DFT results

Crystal; Symmetry; Functional; m_e* [m_0]; experiment
Sr₂MgTeO₆; #12; DFT-r2SCAN; 0.46; -
FrNa2Bi; Pmmn; r²SCAN+rVV10; 0.07; -
KWO(P₂O₇); #14; r²SCAN+U; 13.00; -
Y₂MgVO₆; #14; r²SCAN+U; 23.00; -
GeTeBr; #12; r²SCAN+rVV10; 0.44; -
Ca3SeF3; R-3; DFT-r2SCAN; 2.00; -
Cs₃Ac(AsO₄)₂; #164; DFT-r2SCAN; 0.42; -
Au₄PbP₁₀; #160; DFT-r2SCAN; 0.25; -
KBaNpS₄; #107; r²SCAN+rVV10; 5.30; -
KNi₂S₃; #166; DFT-r2SCAN; 0.52; -
C₁₄H₁₈O₃; #4; r²SCAN+rVV10; 10.00; -
Cs2SiH6; P-3m1; DFT-r2SCAN; 0.42; -
RbAgBe₂F₆; #15; DFT-r2SCAN; 0.83; -
LuZn3GaO6; R3m; DFT-r2SCAN; 0.31; -
ZnHfN2; I-42d; DFT-r2SCAN; 0.63; -
Ra₂HfSe₄; #139; r²SCAN+rVV10; 0.25; -
AsSBr; #14; r²SCAN+rVV10; 0.87; -
strontium titanium trioxide; #194; DFT-r2SCAN; 0.80; SrTiO3 (Pm-3m): electron mass = 1.5 mₑ (a cyclotron mass, at a low temperature, by quantum oscillations, on electron-doped single crystals)
Ag2Cr2SnS6; C2/m; DFT-r2SCAN; 3.10; -
CaZnGe₂O₆; #15; DFT-r2SCAN; 0.39; -
C₁₀H₁₂INO₆S; #1; r²SCAN+rVV10; 5.60; -
gadolinite-(Y) (Y₂Be₂FeSi₂O₁₀); -; r²SCAN+U; 20.00; -
Ba2CuWO6; I4/mmm; DFT-r2SCAN; 3.40; -
C12H14CdCl2N2; P21/c; r²SCAN+rVV10; 3.70; -